Computed values

Q: What does PBE give for HfTi2NbN4 (space group Pmm2) (at 3 GPa)?
A: The longest distance from Nb to its first shell of neighbours is 2.267 Å and the change in volume is -1.071 %.

Q: What does r²SCAN give for a sheet of HfS2 (+3% biaxial strain in its plane) (remark: without LO-TO splitting)?
A: The highest zone-center phonon is 311 cm-1.

Q: What does rVV10 give for PbScAsI2 (space group No. 187)?
A: The electron effective mass is 0.97 m_e.

Q: What does LDA give for ordered In0.5Ga0.5As0.5Sb0.5 (space group No. 160) (remark: doubtful)?
A: The elastic constant C44 is 26.66 GPa, the Poisson's ratio (Hill average) is 0.278, the Vickers hardness (empirical estimate) is 4.525 GPa, the longitudinal speed of sound in a polycrystal is 4.131 km/s, the transverse speed of sound in a polycrystal is 2.291 km/s and the elastic Debye temperature is 251.0 K.

Q: What does r²SCAN give for ordered Si0.5Ge2.5N4 (space group No. 9) (-1.6% (001) biaxial strain)?
A: The energy relative to the unstrained cell is 7.606 meV/atom and the mean in-plane stress, positive in tension is -6.415 GPa.

Q: What does SevenNet-0+D3(BJ) (machine-learned potential) give for SiO2 (silica) (space group No. 141) (-0.8% [100] uniaxial strain)?
A: The lowest optical phonon at the zone centre (negative if imaginary) is 305.2 cm⁻¹.

Task: estimate the PBE+rVV10L result for ordered W0.25Mo0.75O3 (space group No. 6) (+1.5% [100] uniaxial strain).
Answer: hole mass (harmonic mean over directions) 1.825 m_e

Q: What does PBEsol give for ordered RbO3I0.5Br0.5 (space group No. 8) (remark: doubtful)?
A: The mean distance to the nearest neighbour is 2.010 Å.

Task: estimate the PBEsol result for ordered Ga0.25In0.75Sb (space group No. 38) (remark: without LO-TO splitting).
Answer: highest zone-center phonon 195 cm-1

Q: What does HSE06@PBE give for In2B2AlP5 (space group No. 8) (remark: doubtful: the step to a band edge, which was taken from another method's bands, may not hold here)?
A: The calculated smallest direct gap is 0.990 eV.

Task: estimate the r²SCAN result for CoRuAl intermetallic (space group No. 216).
Answer: formation energy 0.13 eV/atom

Task: estimate the PBEsol result for In2GaSc3N6 (indium gallium scandium nitride) (space group No. 8) (using the In2GaAl3N6 cell parameters).
Answer: mean distance to the nearest neighbour 1.956 Å and mean distance from the Sc site to its 4 nearest neighbours 1.987 Å

Q: What does r²SCAN give for EuPd2Sn2 intermetallic (space group No. 129)?
A: The largest spin moment on one atom is 6.474 μB.

Task: estimate the PET-OMAD-S (machine-learned potential) result for HfZr2O6 (hafnium zirconium oxide) (space group No. 139) (at 3 GPa).
Answer: volume 10.6 Å³/atom

Task: estimate the rev-vdW-DF2 result for ordered Sn0.25Ge0.75 (space group No. 156) (strained +4.5% in shear between [1-100] and [0001]).
Answer: density of states within about 0.2 eV of the Fermi level 0.101 states/eV per atom, energy relative to the unstrained cell 4.452 meV/atom and shear stress 1.164 GPa

Task: estimate the LDA result for Cd3S2Te (space group No. 139).
Answer: density 6.781 g/cm³, mean distance to the nearest neighbour 2.640 Å, lattice constant a 3.950 Å, lattice constant c 16.60 Å and mean distance from the Cd site to its 6 nearest neighbours 2.786 Å

Q: What does PBE give for YGa2 intermetallic (space group No. 191)?
A: The resistivity times mean free path, ρλ (in the basal plane) is 13.70 10⁻¹⁶ Ω m² and the resistivity times mean free path, ρλ (along c) is 17.95 10⁻¹⁶ Ω m².

Task: estimate the LDA result for a sheet of GeSSe (+3% biaxial strain in its plane) (remark: doubtful).
Answer: electron affinity 6.17 eV

Experimentally, MgO (Fm-3m) has a band gap of 7.8 eV (direct).
Task: estimate the HSE06@PBE result for MgO (magnesium oxide) (space group No. 136).
Answer: calculated smallest direct gap 5.234 eV

In experiments on unstrained WP2 (C2/m), the volume is 14.60 Å³/atom (diffraction).
Q: What does PET-MAD-S 1.6 (machine-learned potential) give for WP2 (space group C2/m) (-1.2% uniaxial strain along [001])?
A: The volume is 14.6 Å³/atom.

Task: estimate the PBEsol result for CaZrC4 (space group P-1).
Answer: volume 12.7 Å³/atom

Q: What does LAK give for a 2D slab of Zn2NBr (using the Zn2NCl cell parameters) (remark: doubtful)?
A: The electron affinity is 3.23 eV.

Q: What does PBE give for ordered Mg0.5Zn0.5SnO3 (space group No. 146)?
A: The formation energy is -1.79 eV/atom.

Q: What does PBE+D4 give for AlB3N4 (space group No. 44) (at 2 GPa)?
A: The calculated smallest direct gap is 2.652 eV.